First-principles data

Compound, Symmetry, measured, Theory, V/N [Å3/atom]
PtTe, P63/mmc, volume 19.93 Å³/atom (diffraction), r2SCAN, 21.9
Ag2CO3, P21/m, volume 12.57 Å³/atom (diffraction), r2SCAN, 12.5